DFT results

| compound | space group | theory | remark | result | measured |
|---|---|---|---|---|---|
| manganese platinum bromide MnPtBr6 | #148 | r²SCAN | not the ground state | volume 26 Å³ per atom | - |
| lithium magnesium mercury nitride Li2MgHgN2 | #160 | PET-OMat-S (machine-learned potential) | - | bulk modulus 84 GPa | - |
| hafnium(IV) selenide | #61 | r²SCAN | - | computed smallest direct gap 1.209 eV | HfSe2 (1T, P-3m1): smallest direct gap = 2.02 eV (reflectivity) |
| intermetallic CuAl4 | #166 | PET-OMat-S (machine-learned potential) | - | shear modulus (Hill average) 27.33 GPa; Young's modulus (Hill average) 74.30 GPa; elastic constant C11 117.5 GPa; elastic constant C12 60.41 GPa; elastic constant C13 77.12 GPa; elastic constant C33 138.9 GPa | - |